Calculations on La2Mn2O3Te2 in I4/mmm, no. 139 with r²SCAN yield a magnetic moment of 0.00 μB per atom.
Calculations on Cl6Rb2Si in Fm-3m, no. 225 with RS-DDH yield a calculated E_g (direct) of 6.389 eV.
Calculations on S3TeZr2 in P3m1, no. 156 with r2SCAN+rVV10 yield a formation energy from the elements of -1.66 eV atom⁻¹.
Calculations on B2BaMgS6Sr in Cm, no. 8 with GGA-PBEsol (remark: without LO-TO splitting) yield a top zone-centre optical mode of 860 cm-1.
Calculations on L10 FePt in P4/mmm (+1% uniaxial strain along [100]) with HSE12s yield an average volume per atom of 14.8 A^3/atom. In experiments on unstrained FePt (P4/mmm), the volume is 13.70 Å³/atom (diffraction).
Calculations on Al2WZn in I-4m2, no. 119 (P = 5 GPa) with r²SCAN yield a lowest Γ-point phonon frequency excluding acoustic modes (imaginary reported as negative) of 145.0 cm-1.
Calculations on CaCu2As2 in I4/mmm with HSE yield a density of states within about 0.2 eV of the Fermi energy of 0.247 states/eV per atom.
With r²SCAN, we obtain for Mo2Ta5 in R-3m, no. 166 (remark: without LO-TO splitting) a top zone-centre optical mode of 223 cm-1.
Calculations on GeHfNi6 in P-6m2, no. 187 with GGA-PBEsol yield a stiffness matrix element C33 of 347.3 GPa, a stiffness matrix element C44 of 49.56 GPa, a Voigt-Reuss-Hill Poisson ratio ν_VRH of 0.351, a longitudinal wave speed c_L in a polycrystal of 5.265 km s⁻¹, a v_t (polycrystal) of 2.525 km s⁻¹ and an elastic-constant Debye temperature T_D of 371.9 K.
With LDA, we obtain for Ca2PdPt in Fm-3m, no. 225 a formation energy from the elements of -0.79 eV atom⁻¹.
Calculations on MgYScPt2 in F222 with PET-MAD-S 1.6 (machine-learned potential) yield a highest zone-center phonon frequency of the computed cell of 355.9 cm-1.
With evGW@r2SCAN, we obtain for γ-indium monoselenide (under +2.25% shear between [1-100] and [11-20]) a calculated E_g (direct) of 1.531 eV. In the lab, unstrained InSe (rhombohedral, R3m) shows a smallest direct gap of 1.35 eV.
With PET-MAD-S 1.6 (machine-learned potential), we obtain for PNO in I212121 a lowest Γ-point phonon frequency excluding acoustic modes (imaginary reported as negative) of 221.1 cm-1, a κ_l,avg (300 K) of 53.36 W/(m K) and an isotopically pure lattice thermal conductivity κ_pure at 300 K, averaged over x, y and z of 53.43 W/(m K).
With GGA-PBEsol, we obtain for Ag2Bi2K2NaRb in Pm, no. 6 a CBM effective mass of 0.16 m_e.
With RPA@r2SCAN, we obtain for wurtzite magnesium selenide a formation energy from the elements of -1.52 eV atom⁻¹. Experiment gives MgSe (NaCl type (B1), Fm-3m) a formation enthalpy of -272 kJ/mol (298 K).
Calculations on GeInSbSe in P3m1, no. 156 with LDA (remark: doubtful: it relaxed to a cell whose proportions differ from the given one's by over 8%; without LO-TO splitting) yield a top zone-centre optical mode of 252 cm-1.
With GGA-PBEsol, we obtain for AlAsCdS in R3m, no. 160 a direction-averaged hole mass m_h (harmonic mean) of 0.242 m_e, a Hill shear modulus of 27.97 GPa, an isotropic Young's modulus in the Voigt–Reuss–Hill (VRH) scheme of 73.60 GPa, a stiffness matrix element C11 of 108.6 GPa and a stiffness matrix element C12 of 46.08 GPa.
Calculations on TaSnS3Se in P3m1 with rVV10 yield a calculated band gap of 0.00 eV.
Calculations on CdPSeTe2 in C2/m, no. 12 with rVV10 yield a direction-averaged hole mass m_h (harmonic mean) of 0.508 m_e.
Calculations on MgScTa in P3m1, no. 156 with PET-MAD-S 1.6 (machine-learned potential) yield a bulk modulus of 72 GPa.
Calculations on InN4Sc2Y in P4/mmm, no. 123 (+2% biaxial strain in (001), no Poisson relaxation) with SOGGA (remark: doubtful) yield a lowest Γ-point phonon frequency excluding acoustic modes (imaginary reported as negative) of -112.1 cm-1.
With HSE, we obtain for cubic antiperovskite NSbSr3 an average volume per atom of 27.9 A^3/atom.
Calculations on GeNi2Sc2 in Immm, no. 71 (+3% biaxial strain in (010), no Poisson relaxation) with r2SCAN+rVV10 yield a density of states within about 0.2 eV of the Fermi energy of 0.674 states/eV per atom, a strain energy of 23.77 meV/atom and a half-trace of the in-plane stress tensor (compression negative) of 7.665 GPa.
Calculations on Zr3Cd in Pm-3m with HISS yield an average volume per atom of 22.2 A^3/atom.
With HSE, we obtain for manganese monoxide (MnO) in Cmc21, no. 36 ((001) in-plane biaxial strain of -2%) a highest zone-center phonon frequency of the computed cell of 522.9 cm-1, a maximum spin magnetic moment on a single atom of 4.192 μ_B, a strain energy of 4.872 meV/atom and a half-trace of the in-plane stress tensor (compression negative) of -2.981 GPa. As measured, unstrained MnO (Fm-3m) has an ordered moment of 4.58 μB (for Mn).
Calculations on GaN4Sc3 in Pmmm, no. 47 (+2.4% biaxial strain in (010), no Poisson relaxation) with r²SCAN yield a calculated E_g (direct) of 0.953 eV.
With MS-PBEl, we obtain for As2Nb3SiZr3 in P-62m, no. 189 (remark: doubtful: it includes the strain energy of another functional's geometry) a formation energy from the elements of -0.79 eV atom⁻¹.
Calculations on La2Cu2GeSn in P-6m2 with GGA-PBEsol yield a density of states within about 0.2 eV of the Fermi energy of 0.406 states/eV per atom, a Hill shear modulus of 44.50 GPa, an isotropic Young's modulus in the Voigt–Reuss–Hill (VRH) scheme of 112.4 GPa, an ab-plane unscreened plasma frequency of 2.685 eV, a resistivity–mean free path product in the basal plane of 34.35 10⁻¹⁶ Ω m² and a Voigt-Reuss-Hill Poisson ratio ν_VRH of 0.262.
With LDA, we obtain for As2In4PSb in P-4m2, no. 115 a Hill shear modulus of 26.89 GPa, an isotropic Young's modulus in the Voigt–Reuss–Hill (VRH) scheme of 70.15 GPa, a stiffness matrix element C11 of 100.5 GPa, a stiffness matrix element C12 of 31.57 GPa, a stiffness matrix element C13 of 47.67 GPa and a stiffness matrix element C33 of 82.57 GPa.
Calculations on cubic perovskite strontium ferrate(IV) in Pm-3m, no. 221 ((110) in-plane biaxial strain of -1.5%) with GGA-PBEsol (remark: without LO-TO splitting) yield a top zone-centre optical mode of 586 cm-1. Measurements on unstrained SrFeO3 (cubic perovskite, Pm-3m) find a highest zone-centre phonon of 559 cm⁻¹ (300 K, far-infrared ellipsometry).
With LDA, we obtain for Te4TiZr in P2/m, no. 10 (remark: without LO-TO splitting) a top zone-centre optical mode of 255 cm-1.
Calculations on CuIO6Sr in P312, no. 149 (+0.75% [1-100] uniaxial strain) with AM05 yield an average volume per atom of 14.1 A^3/atom.